PET-OMAD-S (machine-learned potential) predicts that ZnCdTaN3 (Cm) (2/2 SL) has an average volume per atom of 14 Å^3/atom. BEEF-vdW predicts that ZnCdC2N4 (R-3m) (2/2 SL) has an average volume per atom of 13 Å^3/atom. HSE06 predicts that SrLiCuO2 (Imma) (1/1 SL) has an average volume per atom of 14 Å^3/atom. PBEsol predicts that YTaIr2Sb2 (Pmn2_1) has an average volume per atom of 21 Å^3/atom. mBEEF gives CrB-type YGe an average volume per atom of 23 Å^3/atom. PBEsol gives Fe2RbSe2 (I4/mmm) an average volume per atom of 21 Å^3/atom. r2SCAN+D3(BJ) predicts that HfTiZr2S2Se6 (Pm) (1/1 SL) has an average volume per atom of 24 Å^3/atom. r2SCAN predicts that In2SeS (P4/nmm) (4/4 SL) has an average volume per atom of 24 Å^3/atom. PET-MAD-S 1.6 (machine-learned potential) predicts that VPdPt (Pmmn) (2/2 SL) has an average volume per atom of 14 Å^3/atom. HSE06 gives HfTiW4N2 (P2_1/m) (2/2 SL) an average volume per atom of 13 Å^3/atom. r2SCAN+D3(BJ) gives Ga2Bi2SeS (P2/m) (2/2 SL) an average volume per atom of 28 Å^3/atom. r2SCAN predicts that MgZnSbN3 (Cm) (2 + 2 superlattice) has an average volume per atom of 13 Å^3/atom. PET-MAD-S 1.6 (machine-learned potential) predicts that MoWBC2 (Imm2) (3/3 SL) has an average volume per atom of 9 Å^3/atom. r2SCAN+D3(BJ) gives PNBrCl (Cm) (2/2 SL) an average volume per atom of 25 Å^3/atom. SevenNet-l3i5 (machine-learned potential) predicts that Au2In2Bi (P3m1) has an average volume per atom of 26 Å^3/atom. r2SCAN gives Rh2BiSbS2 (P2_1) (2/2 SL) an average volume per atom of 19 Å^3/atom. PBEsol gives ZnRuPt3 (P2/c) (2/2 SL) an average volume per atom of 14 Å^3/atom. HSE06 predicts that Mo2NiPt (Pmm2) (1 + 1 superlattice) has an average volume per atom of 14 Å^3/atom. LDA gives Mn2Co2SiGe (P-6m2) (1/1 SL) an average volume per atom of 11 Å^3/atom. r2SCAN predicts that TiV2Mo (Immm) has an average volume per atom of 15 Å^3/atom. r2SCAN predicts that RhPtAg (P2/c) (2/2 SL) has an average volume per atom of 15 Å^3/atom. BEEF-vdW gives BaSrO4 (C2/m) (1 + 1 superlattice) an average volume per atom of 16 Å^3/atom. Experiment gives CrO2 (P42/mnm) a volume of 9.50 Å³/atom (diffraction). rev-vdW-DF2 gives CrO2 (R3m) an average volume per atom of 10 Å^3/atom. PBEsol gives MnRu2Sb (P4/mmm) an average volume per atom of 15 Å^3/atom. PBEsol predicts that Ag4Pb2Se3S3 (Cm) (1/1 SL) has an average volume per atom of 26 Å^3/atom. PBEsol predicts that HfZrNi2Si2Ge2 (Pmm2) (1/1 SL) has an average volume per atom of 15 Å^3/atom. r2SCAN predicts that Ag2BiSb (Pma2) (2 + 2 superlattice) has an average volume per atom of 24 Å^3/atom. r2SCAN gives Cd2HgSe2Te (Imm2) an average volume per atom of 31 Å^3/atom. r2SCAN predicts that YInN (P3m1) (2/2 SL) has an average volume per atom of 18 Å^3/atom. HSE06 predicts that InGaV2O8 (P-1) (2/2 SL) has an average volume per atom of 11 Å^3/atom. HSE06 predicts that MoSi2-type Au2Al has an average volume per atom of 16 Å^3/atom. HSE06 gives KNaIn2As2 (Cm) (1 + 1 superlattice) an average volume per atom of 29 Å^3/atom.